Computed values

crystal; space group; case; functional; remark; calculated band gap [eV]; experiment
Zr3Ir2RhGa3; P-62m; (10-10) surface, 18.6 Å film; r2SCAN+SOC; -; 0.00; -
SrCuBiS3; P21/m; (010)-oriented surface, 5.9 Å slab; HSE06; -; 1.47; -
YAgS2; P-421m; (001) surface, 8.2 Å film; optB86b-vdW; -; 1.98; -
Mg2LaAs2; P-3m1; -; HSE06; -; 0.00; -
ZnInSn; F-43m; (110)-oriented surface, 4.6 Å slab; r²SCAN; -; 0.00; -
MnNiSe3; R-3; -; HSE06; "not the ground state; doubtful"; 0.00; -
Zr2WSi2; P4/mbm; -; r2SCAN+SOC; -; 0.00; -
Ni2InGa2; -; (10-10) surface slab, ~11 Å thick, indexed on the ordered crystal's axes; LDA; -; 0.00; -
Co2AsTe2; P63/mmc; 2D sheet, 2L; LDA; -; 0.00; -
Y3Pt2Ni; P21/m; (100)-oriented surface, 10.9 Å slab; HSE06; -; 0.00; -
ordered Li2TlI0.5Cl2.5; I-42m; -; HSE06; -; 4.44; -
Ba4MgIn; P4/mmm; (110)-oriented surface, 12.0 Å slab; HSE06; -; 0.00; -
In2AlSb3; Pmmn; (100) surface, 5.0 Å film; HSE06; -; 0.00; -
Cu7Al; R-3m; (11-20) surface, 6.4 Å film; HSE06; -; 0.00; -
ordered Sn0.5Ge3.5C; I-4m2; (100)-oriented surface, 5.6 Å slab; HSE06; -; 0.00; -
Ir5CoAl4; -; (110) surface slab, around 8 Å in thickness; HSE06; -; 0.00; -
Na4AgCl5; R-3m; (11-20)-oriented surface, 7.9 Å slab; HSE06; -; 4.33; -
MgCd2Se3; Cc; -; r2SCAN0; -; 3.13; -
ordered Mg0.25Zn0.75S; Cm; (010)-oriented surface, 3.8 Å slab; SG4; -; 3.30; Mg0.25Zn0.75S (alloy, P63mc): band gap = 3.95 eV (film, 300 K, optical transmission)
Y3Fe4Ga4; I-43m; (001)-oriented surface, 7.3 Å slab; HSE06; -; 0.00; -
Cs2La2SnPbF12; P3; -; B3LYP; -; 5.92; -
CrSCl; P3m1; sheet, 2 layers; GW (G₀W₀@r2SCAN); -; 2.69; -
ordered LaGaTeSe0.5S0.5; Pm; -; HSE06; -; 1.93; -
LaRu2GeP; I4mm; (100)-oriented surface, 4.1 Å slab; LDA; -; 0.00; -
CsAlTe2; C2/c; -; MGGAC; -; 2.94; -
Ta6Mo; -; (10-11) film, about 8 Å thick ({653} on the underlying cubic axes), with V for the outermost Ta; HSE06; -; 0.00; -
YTi2Ga2; I4/mmm; (100)-oriented surface, 4.0 Å slab; LDA; -; 0.00; -
TlInZrBr6; R3; -; HSE06; -; 3.10; -
K2HOCl; P21/m; -; HSE06; -; 5.41; -
Cu2GeSe3; Cmc21; (110)-oriented surface, 11.7 Å slab; r²SCAN; -; 0.63; bulk Cu2GeSe3 (tetragonal): band gap = 0.79 eV (77 K, photoconductivity)
MgSn3PbSe5; Cm; -; optB88-vdW; -; 0.30; -
Na2LaYS4; P2/m; -; vdW-DF2; -; 2.49; -